{"compound": "intermetallic CaLaAuZn", "space_group": "F4̄3m, No. 216", "method": "vdW-DF-cx", "remark": "without LO-TO splitting", "top optical phonon [cm⁻¹]": 175}
{"compound": "CoTeI", "space_group": "Pmmn, No. 59", "system": "+0.8% uniaxial strain along [100]", "method": "rVV10", "remark": "without LO-TO splitting", "top optical phonon [cm⁻¹]": 229}
{"compound": "WTiGeSi₃", "space_group": "P4/mmm, No. 123", "method": "PBEsol", "remark": "without LO-TO splitting", "top optical phonon [cm⁻¹]": 381}
{"compound": "PbSnTeSe", "space_group": "P2₁/m, No. 11", "system": "+2.4% shear strain between [100] and [010]", "method": "PET-OMat-S (machine-learned potential)", "remark": "without LO-TO splitting", "top optical phonon [cm⁻¹]": 120}
{"compound": "LiSr₂NSe", "space_group": "P4/mmm, No. 123", "method": "SevenNet-l3i5 (machine-learned potential)", "remark": "without LO-TO splitting", "top optical phonon [cm⁻¹]": 501}
{"compound": "MgGe₂ (magnesium germanide)", "space_group": "R3̄m, No. 166", "method": "PBEsol", "remark": "without LO-TO splitting", "top optical phonon [cm⁻¹]": 248}
{"compound": "CuAlSe2", "space_group": "P42/m", "system": "+2.25% biaxial strain in the (001) plane", "method": "HSE06", "remark": "without LO-TO splitting", "top optical phonon [cm⁻¹]": 441}
{"compound": "CaIn₂SnO₆ (calcium indium tin oxide)", "space_group": "R3, No. 146", "method": "HISS", "remark": "without LO-TO splitting", "top optical phonon [cm⁻¹]": 661}
{"compound": "K₂AuCuSe₂ (potassium gold copper selenide)", "space_group": "C2/m, No. 12", "method": "r²SCAN", "remark": "without LO-TO splitting", "top optical phonon [cm⁻¹]": 312}
{"compound": "intermetallic MgTaCo₂", "space_group": "P4/mmm, No. 123", "system": "-0.8% biaxial strain in the (001) plane", "method": "PET-OMat-S (machine-learned potential)", "remark": "without LO-TO splitting", "top optical phonon [cm⁻¹]": 285}
{"compound": "Mo3Ir", "space_group": "Pm-3n", "system": "at 5 GPa", "method": "HSEsol", "remark": "without LO-TO splitting", "top optical phonon [cm⁻¹]": 242}
{"compound": "Rh (rhodium metal)", "space_group": "P6₃/mmc, No. 194", "method": "HSE06", "remark": "without LO-TO splitting", "top optical phonon [cm⁻¹]": 239}
{"compound": "Ba₃Ca₃Bi₂SbH₃", "space_group": "R32, No. 155", "system": "at 2 GPa", "method": "HSE03", "remark": "without LO-TO splitting", "top optical phonon [cm⁻¹]": 897}
{"compound": "MgTlBiCl6", "space_group": "P312", "method": "r²SCAN", "remark": "without LO-TO splitting", "top optical phonon [cm⁻¹]": 269}
{"compound": "intermetallic Ag₂Cu₂InSn", "space_group": "I4mm, No. 107", "system": "on the lattice of Pd2Cu2InSn", "method": "MACE-MPA-0 (machine-learned potential)", "remark": "without LO-TO splitting", "top optical phonon [cm⁻¹]": 199}
{"compound": "HgTe (mercury telluride)", "space_group": "P3₂21, No. 154", "experiment": "HgTe (zinc blende, F-43m): highest zone-centre phonon = 116 cm⁻¹ (film, 1.5 K, resonant Raman scattering)", "method": "PET-OMAD-S (machine-learned potential)", "remark": "without LO-TO splitting", "top optical phonon [cm⁻¹]": 169}
{"compound": "intermetallic TiIn", "space_group": "P4/mmm, No. 123", "system": "on the lattice of MnIn", "method": "PBEsol", "remark": "without LO-TO splitting", "top optical phonon [cm⁻¹]": 307}
{"compound": "Ga₂SeTe₂", "space_group": "Imm2, No. 44", "system": "at 4 GPa", "method": "PBEsol", "remark": "without LO-TO splitting", "top optical phonon [cm⁻¹]": 272}
{"compound": "Ti₂Se₃ (titanium selenide)", "space_group": "R3̄c, No. 167", "system": "-0.5% biaxial strain in the (0001) plane", "method": "MACE-MPA-0 (machine-learned potential)", "remark": "without LO-TO splitting", "top optical phonon [cm⁻¹]": 201}
{"compound": "intermetallic NiIr₇", "space_group": "Fm3̄m, No. 225", "method": "r²SCAN", "remark": "without LO-TO splitting", "top optical phonon [cm⁻¹]": 215}
{"compound": "intermetallic Ir₃Ga₂Al", "space_group": "P4/mmm, No. 123", "method": "PBEsol", "remark": "without LO-TO splitting", "top optical phonon [cm⁻¹]": 376}
{"compound": "Cs₂HgBr (cesium mercury bromide)", "space_group": "Cmcm, No. 63", "method": "PET-OMat-S (machine-learned potential)", "remark": "without LO-TO splitting", "top optical phonon [cm⁻¹]": 72}
{"compound": "LaCuAs₂ (lanthanum copper arsenide)", "space_group": "R3̄m, No. 166", "method": "PBEsol", "remark": "without LO-TO splitting", "top optical phonon [cm⁻¹]": 160}
{"compound": "Ba₂SrCl₆ (barium strontium chloride)", "space_group": "P6̄2m, No. 189", "method": "r²SCAN", "remark": "without LO-TO splitting", "top optical phonon [cm⁻¹]": 229}
{"compound": "intermetallic Ta₂CrMn", "space_group": "P4/mmm, No. 123", "method": "HISS", "remark": "without LO-TO splitting", "top optical phonon [cm⁻¹]": 355}
{"compound": "rock salt zirconium carbide", "system": "-1% uniaxial strain along [111]", "experiment": "unstrained ZrC (Fm-3m): zone-centre TO phonon = 434 cm⁻¹ (zone-centre optical mode, TO and LO not distinguished)", "method": "SG4", "remark": "without LO-TO splitting", "top optical phonon [cm⁻¹]": 456}
{"compound": "Ba₃CaO₄ (barium calcium oxide)", "space_group": "Cmmm, No. 65", "method": "r2SCAN+D3(BJ)", "remark": "without LO-TO splitting", "top optical phonon [cm⁻¹]": 447}
{"compound": "Ti₂Cu₂C (titanium copper carbide)", "space_group": "R3̄m, No. 166", "method": "PBEsol", "remark": "without LO-TO splitting", "top optical phonon [cm⁻¹]": 689}
{"compound": "InRhPdZn", "space_group": "F-43m", "system": "on the lattice of CdRhPdZn", "method": "PBEsol", "remark": "without LO-TO splitting", "top optical phonon [cm⁻¹]": 200}
{"compound": "intermetallic WPtRu", "space_group": "P4/nmm, No. 129", "method": "PBEsol", "remark": "without LO-TO splitting", "top optical phonon [cm⁻¹]": 284}
{"compound": "Al₂SSe₂", "space_group": "C2/m, No. 12", "method": "r²SCAN", "remark": "without LO-TO splitting", "top optical phonon [cm⁻¹]": 437}
{"compound": "Sn2Pb2SSe2Te", "space_group": "Pmm2", "method": "LDA", "remark": "without LO-TO splitting", "top optical phonon [cm⁻¹]": 187}